{"formula": "MgCd2Te3", "sg": "No. 44", "xc": "PBEsol", "theoretical bandgap energy [eV]": 1.2}
{"formula": "Sr2Cl3I", "sg": "No. 187", "xc": "HSE06@PBE", "theoretical bandgap energy [eV]": 3.9}
{"formula": "rhombohedral bismuth(III) selenide", "case": "2D sheet, 1-layer slab", "xc": "PBE", "theoretical bandgap energy [eV]": 1.0, "lab value": "Bi2Se3 (tetradymite-type layered, R-3m): optical gap = 0.52 eV (few layers, film, 6 layers, optical absorption)"}
{"formula": "HfSnSi2O8", "sg": "No. 2", "xc": "HSE06@PBE", "theoretical bandgap energy [eV]": 4.4}
{"formula": "cubic cesium lead chloride", "sg": "No. 221", "xc": "PW91", "theoretical bandgap energy [eV]": 2.0}
{"formula": "Be2YNbSi2", "sg": "No. 164", "case": "(11-20) face, 3.7 Å thick film", "xc": "PBE", "theoretical bandgap energy [eV]": 0.0}
{"formula": "WMoSe2Te2", "case": "2D sheet", "xc": "HSE06@PBE", "theoretical bandgap energy [eV]": 1.7}
{"formula": "Ba2AgSb", "sg": "No. 225", "case": "(110) face, 11.8 Å thick film", "xc": "PBE+D3(BJ)", "theoretical bandgap energy [eV]": 0.2}
{"formula": "Cd8Se3STe4", "sg": "P3m1", "xc": "PBEsol", "remark": "doubtful: the gap is so narrow that the bands may be crossed or inverted", "theoretical bandgap energy [eV]": 0.1}
{"formula": "BN", "sg": "F-43m", "xc": "HSE06@PBE", "theoretical bandgap energy [eV]": 5.9, "lab value": "band gap = 6.4 eV (zincblende, 300 K)"}
{"formula": "SbBr3 (antimony tribromide)", "sg": "No. 12", "xc": "GLLB-SC", "theoretical bandgap energy [eV]": 3.5}
{"formula": "2H-NbS2", "sg": "P63/mmc", "case": "sheet, 4 layers", "xc": "vdW-DF-C09", "theoretical bandgap energy [eV]": 0.0, "lab value": "bulk NbS2 (2H, P63/mmc): band gap = 0 eV (a metal, no gap)"}
{"formula": "Zn8Se2TeS5", "sg": "Pm", "xc": "PBE", "theoretical bandgap energy [eV]": 0.8}
{"formula": "Ga6P3SbAs2", "sg": "No. 6", "xc": "HSE06@PBE", "theoretical bandgap energy [eV]": 1.1}
{"formula": "theta-aluminum oxide", "case": "(100) face, 17.0 Å thick film", "xc": "HSE06@PBE", "theoretical bandgap energy [eV]": 6.3, "lab value": "bulk Al2O3 (θ, C2/m): band gap = 7.4 eV"}
{"formula": "Hf2ZrS4Te2", "sg": "No. 12", "case": "2D sheet, 2 layers thick", "xc": "optB88-vdW", "theoretical bandgap energy [eV]": 0.5}
{"formula": "HfTiO4 (hafnium titanate)", "sg": "No. 88", "xc": "MS2", "theoretical bandgap energy [eV]": 3.6, "lab value": "HfTiO4 (orthorhombic, Pbcn): optical gap = 3.42 eV (film, as deposited, indirect allowed transition, XPS Hf:Ti 0.48:0.52, optical absorption)"}
{"formula": "low quartz (silica)", "case": "(0001) face, 7.3 Å thick film", "xc": "PBE", "theoretical bandgap energy [eV]": 3.5, "lab value": "bulk SiO2 (quartz, P3121): band gap = 9.0 eV (approximate)"}
{"formula": "InGaSe2", "sg": "Cm", "case": "sheet, 2 layers", "xc": "vdW-DF2", "theoretical bandgap energy [eV]": 1.1}
{"formula": "PdSeS", "sg": "P212121", "case": "(010) surface, 8.6 Å film", "xc": "PBEsol", "theoretical bandgap energy [eV]": 0.1, "lab value": "bulk PdSeS (alloy, Pbca): band gap = 0.65 eV"}
{"formula": "CoNiGeSi", "case": "thin film exposing the (001) face, approximately 9 Å thick, indexed in the unit cell of the ordered structure", "xc": "PBE", "theoretical bandgap energy [eV]": 0.0}
{"formula": "L12 Ni3Mn", "sg": "No. 221", "case": "(111) face, 6.1 Å thick film", "xc": "PW91", "theoretical bandgap energy [eV]": 0.0, "lab value": "bulk Ni3Mn (ordered fcc, Pm-3m): band gap = 0 eV (metallic, no gap)"}
{"formula": "NaY2CuS4", "sg": "No. 63", "xc": "PBEsol", "theoretical bandgap energy [eV]": 0.8}
{"formula": "TiCl4", "sg": "P2/c", "xc": "HSE06", "theoretical bandgap energy [eV]": 3.7}
{"formula": "TaVH", "sg": "No. 8", "case": "(010) face, 4.8 Å thick film", "xc": "PBEsol", "theoretical bandgap energy [eV]": 0.0}
{"formula": "rhombohedral ZnIn2S4", "sg": "R3m", "xc": "LDA", "theoretical bandgap energy [eV]": 0.2, "lab value": "band gap = 2.99 eV (single crystal, 91 K, optical absorption)"}
{"formula": "SnGe2Se3", "sg": "P3m1", "case": "(11-20) surface, 6.0 Å film", "xc": "HSE06", "theoretical bandgap energy [eV]": 0.7}
{"formula": "Sr3As4", "sg": "No. 43", "case": "(010) face, 4.4 Å thick film", "xc": "rev-vdW-DF2", "theoretical bandgap energy [eV]": 1.0}
{"formula": "SnTe (tin(II) telluride)", "sg": "No. 166", "case": "2D sheet, 2 layers thick", "xc": "HSEsol", "remark": "doubtful: the step to a band edge, which was taken from another method's bands, may not hold here", "theoretical bandgap energy [eV]": 0.4, "lab value": "SnTe (ferroelectric distorted rock salt, 1 unit cell thick, Fm-3m): band gap = 1.5 eV (few layers, film, 0.63 nm, (001) face, 4.7 K, scanning tunneling spectroscopy)"}
{"formula": "Be3ZnS2Se2", "sg": "No. 160", "xc": "HSE06", "theoretical bandgap energy [eV]": 2.6}
{"formula": "PtS2 (platinum disulfide)", "sg": "No. 164", "case": "2D sheet, 4 layers thick", "xc": "HSE06", "theoretical bandgap energy [eV]": 0.9, "lab value": "PtS2 (P-3m1): optical gap = 1.6 eV (nanostructure, 1 layer)"}
{"formula": "diamond cubic silicon", "sg": "No. 227", "xc": "HSE06", "theoretical bandgap energy [eV]": 1.3, "lab value": "band gap = 1.12 eV (298 K, undoped)"}